Computed values

[HSE06 hybrid DFT] Rh4Co2In2BC (space group I4/mmm): calculated band gap = 0.00 eV
[HSE06 hybrid DFT] PbZn5Se4Te2 (space group P3m1): calculated band gap = 0.59 eV
[SOGGA] HfMnIr2Co2Al2 (space group P-4m2): calculated band gap = 0.00 eV
[DD-RSH-CAM] α-GeSe (space group Pnma), -1.5% strain applied along the [010] axis: calculated band gap = 1.21 eV [observed: unstrained GeSe (Pnma): band gap 1.0 eV (single crystal, optical absorption)]
[r2SCAN+rVV10] Sc2Si4O11 (space group P-1), pressurized to 3 GPa: calculated band gap = 4.71 eV
[mBEEF] Mg4Ce2PtCu (space group Amm2), +3.38% shear strain between [100] and [010]: calculated band gap = 0.00 eV
[HSE06 hybrid DFT] Hf3Pt2NiAl3 (space group P-62m), +2.4% strain along [0001], no Poisson relaxation: calculated band gap = 0.00 eV
[MS0] C7H6As2 (space group P21), at the lattice parameters of C7H6P2: calculated band gap = 2.04 eV
[DSH] GaSeF (space group C2/m): calculated band gap = 3.89 eV
[r2SCAN+D3(BJ)] MgHg2Zn3Te6 (space group P3m1): calculated band gap = 0.80 eV
[HSE06 hybrid DFT] In4Al3P4As3 (space group R3m), pressurized to 1 GPa: calculated band gap = 1.65 eV
[B3PW91] Hg2MgSTe2 (space group I-4m2), -0.5% isotropic strain within the (110) plane: calculated band gap = 1.26 eV
[HSE06 hybrid DFT] Nb3Mo3PbGe (space group R3), +3% strain applied along the [0001] axis: calculated band gap = 0.00 eV
[HISS] L12 Pt3Sn: calculated band gap = 0.00 eV
[vdW-DF] ZrIr2Au (space group P4/mmm): calculated band gap = 0.00 eV
[r2SCAN-L] TaW5Mo4 (space group P4/mmm), +1.5% biaxial strain in the (001) plane: calculated band gap = 0.00 eV
[HSE06 hybrid DFT] ordered Sc0.2In0.4Al0.4N (space group R3m), at the lattice parameters of ScIn2Ga2N5: calculated band gap = 1.81 eV
[r2SCAN meta-GGA] TiVMo2O6 (space group R3): calculated band gap = 0.00 eV
[TM] RuPt2Ni2Co5 (space group P4mm): calculated band gap = 0.00 eV
[r2SCAN meta-GGA] cubic perovskite BaNbO3 (space group Pm-3m), at 6 GPa: calculated band gap = 0.00 eV
[HSE06 hybrid DFT] Pb3Se2Te (space group P31m): calculated band gap = 1.63 eV
[HSE06 hybrid DFT] ordered In0.25Al0.75P (space group Amm2): calculated band gap = 2.11 eV
[DFT-LDA] Ba2CdWO6 (space group Fm-3m), on the lattice of Ba2MnWO6: calculated band gap = 2.84 eV
[r2SCAN meta-GGA] ilmenite-type LiNbO3 (space group R-3), +3.6% shear strain between [1-100] and [0001]: calculated band gap = 4.37 eV [observed: unstrained LiNbO3 (R3c): optical gap 3.78 eV]
[HSE06 hybrid DFT] thortveitite-type Lu2Si2O7: calculated band gap = 6.51 eV [observed: optical gap 7.15 eV (10 K, exciton peak in synchrotron VUV luminescence excitation)]
[DD-PBE0] Sr3V2O8 (space group R-3m), +1.5% strain applied along the [1-100] axis: calculated band gap = 6.08 eV [observed: unstrained Sr3V2O8 (rhombohedral, R-3m): optical gap 3.85 eV (fundamental absorption boundary, optical absorption)]
[HSE12] Ca2CoNi3 (space group C2/m), +2.4% strain applied along the [010] axis: calculated band gap = 0.00 eV
[HSE06 hybrid DFT] TiMo2TaSi4 (space group Pmm2): calculated band gap = 0.00 eV
[HSE12s] Mg8Pt4Pd2ZnIn (space group P2/m): calculated band gap = 0.00 eV
[HSEsol+SOC] IrCuAl2 (space group Cmme): calculated band gap = 0.00 eV
[HSE06 hybrid DFT] Ba2GaAgO4 (space group P4/mmm): calculated band gap = 2.69 eV
[r2SCAN meta-GGA] monoclinic YNbO4: calculated band gap = 4.11 eV [observed: optical gap 4.4 eV (at an unstated temperature, from Tauc plots of transmittance, on a single crystal)]